First-principles data

Calculations on CrTiN2 [I41/amd] with r²SCAN yield a compression modulus of 276 GPa.

As measured, Ga0.25Al0.75N (alloy, wurtzite, P63mc) has a band gap of 5.25 eV (film, 300 K, deep-UV photoluminescence). With r²SCAN, we obtain for ordered Ga₀.₂₅Al₀.₇₅N [Cm, no. 8] a calculated E_g of 4.10 eV.

Calculations on AgIn2AlTe4 [P3m1] with r²SCAN yield a magnetic moment per atom of 0.00 Bohr magnetons per atom.

With HSE, we obtain for cubic perovskite PaRbO₃ a calculated E_g of 4.99 eV.

With r2SCAN+rVV10, we obtain for zinc silicate-III [Pnma, no. 62] a maximum acousto-optical figure of merit n⁶p²/(ρv³) for longitudinal sound waves of 1.03 10⁻¹⁵ s³/kg, a maximum Brillouin figure of merit n⁷p²/(ρv) of 55.6 10⁻⁹ m² s/kg, a pressure derivative of the average refractive index (dn/dP) of 2.94 10⁻³ per GPa and a max. stress optical coefficient (SOC) of 6.20 per TPa.

With r2SCAN+rVV10, we obtain for Po3Se4 [C2/c] a compression modulus of 33 GPa.

Calculations on gamma′-vanadium(V) oxide (temperature: 900, bands: hse06, carriers: electrons, doping: 19) with strained cells' levels (r2SCAN, without spin-orbit coupling) yield an electron deformation potential of 0.4 eV.

Calculations on ZrTe [P-6m2] with r2SCAN's bands fitted to HSE06's (with spin-orbit coupling) yield a signed HSE06+SOC energy gap of the underlying bands (negative = overlap) of -0.15 eV.